DFT results

Ag1 As1 O2 (space group #5), under uniaxial strain of +0.5% in the [001] direction by DFT-PBEsol => largest Ag–ligand distance in the first coordination shell 2.596 Å, average strain perpendicular to the loading direction -0.140 %
Cr2 O6 V1 (space group #65) by DFT-PBE (remark: doubtful: it includes the strain energy of another functional's geometry) => enthalpy of formation -2.1 eV per atom
Bi1 Sb3 Te6, 2D sheet, +1.5% in-plane biaxial strain by DFT-PBEsol => average nearest-neighbour interatomic distance 3.015 Å, thickness between the outermost atoms 7.286 Å, minimum distance from Sb to its nearest neighbors 2.946 Å, largest Sb–ligand distance in the first coordination shell 3.194 Å
Ga1 In1 Se1 Te1 (space group #160) by r2SCAN+D3(BJ) => unit cell dimension a 4.034 Å, length of lattice vector c 25.34 Å, density 5.455 g/cm^3, average nearest-neighbour interatomic distance 2.624 Å
N2 P1 V6 (space group #149) by DFT (LDA) => atomic volume 11 Å3/atom
Hf1 Se1 Te1, 2D sheet, +1.5% in-plane biaxial strain by RPBE => electron affinity (EA) 4.6 eV
trigonal tellurium, ε_biax = +1.5% in the (10-10) plane by revPBE+D3(BJ) (remark: without LO-TO splitting) => highest Γ-point phonon frequency 125 1/cm; vs observed: unstrained Te (hexagonal (trigonal) tellurium, P3121): highest zone-centre phonon 141.1 cm⁻¹ (Raman)
ordered Hg0.25Mg0.75S (space group #156) by PBE+D3(BJ) => calculated band gap 1.3 eV
O6 Si2 Ti1 (space group #21) by SevenNet-0 (machine-learned potential) => enthalpy of formation -2.9 eV per atom
InN (indium mononitride) (space group #194) by AM05 => ΔE relative to the WZ phase 349.8 meV per atom
Na4PbO4 (sodium orthoplumbate) (space group #2) by PBE0@PBE => calculated band gap 3.5 eV
ordered In0.5Al0.5N (space group #122) by HSE06@PBE => calculated band gap 2.4 eV; vs observed: In0.5Al0.5N (alloy, wurtzite, P63mc): optical gap 2.56 eV (film, sputtered on sapphire, degenerate n-type 10^20-10^21 cm-3, Burstein-Moss shifted)
ordered Hf0.5Zr0.5C (space group #166) by DFT-PBE => DOS within ~0.2 eV of E_F 0.146 states/eV per atom
hcp Co (space group P63/mmc), -1% uniaxial strain along [0001] by DFT-PBE => calculated band gap 0.0 eV; vs observed: unstrained Co (P63/mmc): band gap 0 eV (a metal, no gap)
As2 In5 P2 Sb1 (space group #119) by DFT-PBE => atomic volume 30 Å3/atom
Si1 Ta1 (space group #65) by DFT-r2SCAN => DOS within ~0.2 eV of E_F 0.384 states/eV per atom, Fermi velocity averaged over the Fermi surface 8.924 10⁵ m/s